Task: estimate the r2SCAN+D3(BJ) result for Al3 In1 O8 Zn2 in R-3m (at 4 GPa).
Answer: electron effective mass 0.34 m₀

Task: estimate the PBEsol result for Al4 Ga1 In3 O12 in R3 (at 10 GPa).
Answer: theoretical minimum direct energy gap 2.945 eV

Task: estimate the PBE result for Ga1 N7 Sc6 in Immm.
Answer: theoretical band gap 0.23 eV

Q: What does PBE+D2 give for Ga4 N1 P3 in P-43m (remark: doubtful)?
A: The N(E) within ~0.2 eV of EF is 0.021 states/eV per atom.

Task: estimate the r2SCAN+D3(BJ) result for β-trisilicon tetranitride.
Answer: electron effective mass 0.50 m₀
When Si3N4 (amorphous) is measured, the electron mass is 0.5 m_e (film, approximate value).

Task: estimate the PW91 result for ordered Hf0.5Zr0.5N in P4/nmm (+2% biaxial strain in the (001) plane).
Answer: N(E) within ~0.2 eV of EF 0.321 states/eV per atom

Q: What does PBEsol give for Al2 Ga1 P2 Sb1 in Imm2 (remark: doubtful)?
A: The average high-frequency dielectric constant is 11.12.

Task: estimate the rigid-ion Morse (force field) result for Li8TiO6 in P63cm.
Answer: bulk elastic modulus 103 GPa

Task: estimate the PBEsol result for InAl3O6 in R3.
Answer: mass density 5.111 g/cm^3, average nearest-neighbour interatomic distance 1.898 Å, lattice constant a 4.965 Å, c-axis lattice parameter 13.32 Å and ⟨d⟩ from the In site to its 6 NNs 2.174 Å

Q: What does LDA give for Co3 Fe4 Ni1 in Cmmm (remark: doubtful: it includes the strain energy of another functional's geometry)?
A: The heat of formation is 0.09 eV per atom.

Q: What does r2SCAN give for Cd1 La1 O4 Sc1 in I4mm?
A: The heat of formation is -2.48 eV per atom.

Task: estimate the PBE result for beta-trigermanium tetranitride in P63/m (started as P63/m).
Answer: lowest zone-center optical phonon frequency (negative if imaginary) 105.4 cm^-1, average high-frequency dielectric constant 5.205 and long-wavelength refractive index n∞ averaged over polarisation directions 2.282
Experiment gives Ge3N4 (Fd-3m) a refractive index of 2.4 (Brillouin scattering combined with laser ultrasonics).

Q: What does SevenNet-0 (machine-learned potential) give for Cu2 In1 La1 O4 in C2/m (+2% biaxial strain in the (001) plane)?
A: The average volume per atom is 16.5 Å³ per atom.

Q: What does SevenNet-0 (machine-learned potential) give for As1 Pd2 in Cmc21 (+0.75% biaxial strain in the (001) plane)?
A: The E(ε) − E(0) is 1.319 meV/atom and the avg. in-plane stress (+ = tension) is 0.419 GPa.

Q: What does PBE give for ZnGeN2 (zinc germanium dinitride) in P3m1 (+0.8% uniaxial strain along [11-20])?
A: The E(ε) − E(0) is 0.315 meV/atom and the uniaxial stress (tension positive) is 1.522 GPa.

Task: estimate the PET-OMAD-S (machine-learned potential) result for BiSbTe3 in C2 (remark: without LO-TO splitting).
Answer: highest phonon wavenumber at q = 0 (without LO–TO splitting) 138 cm^-1
As measured, BiSbTe3 (alloy, R-3m) has a highest zone-centre phonon of 155.5 cm⁻¹ (Raman).

Task: estimate the r2SCAN result for beta-HGaO2 in Pmn21.
Answer: static εr 11.9

Task: estimate the PBE result for antifluorite dirubidium selenide in Fm-3m.
Answer: average volume per atom 44.6 Å³ per atom
When it is measured, the volume is 42.97 Å³/atom (diffraction).

Task: estimate the r2SCAN result for BiFe2AlO6 in R3 (-4.5% biaxial strain in the (0001) plane).
Answer: magnetic moment per atom 0.00 μB/atom

Task: estimate the PBEsol result for Hf1 O6 Pb2 Sn1 in I4mm.
Answer: mass density 9.646 g/cm^3, average nearest-neighbour interatomic distance 2.137 Å, lattice constant a 5.799 Å, c-axis lattice parameter 8.268 Å and ⟨d⟩ from the Sn site to its 6 NNs 2.054 Å

Q: What does PBEsol give for Cu1 Rh1 in Cmmm?
A: The mass density is 10.69 g/cm^3, the average nearest-neighbour interatomic distance is 2.550 Å, the lattice constant a is 2.672 Å, the unit-cell edge length b is 4.455 Å, the c-axis lattice parameter is 4.343 Å and the ⟨d⟩ from the Rh site to its 14 NNs is 2.741 Å.

Q: What does PBE give for Al1 As4 Ga1 In2 in Pm (+2.25% biaxial strain in the (010) plane)?
A: The average volume per atom is 27.3 Å³ per atom.

Q: What does PBEsol give for Nb1 O4 V1 in Cmmm (+2% biaxial strain in the (010) plane)?
A: The longest O bond length in the first coordination shell is 2.026 Å and the out-of-plane strain normal to (010) is -0.918 %.

Task: estimate the PET-OMAD-S (machine-learned potential) result for In1 N3 Sc1 Y1 in P3m1 (+3% biaxial strain in the (0001) plane, other dimensions held).
Answer: E(ε) − E(0) 29.10 meV/atom and avg. in-plane stress (+ = tension) 11.68 GPa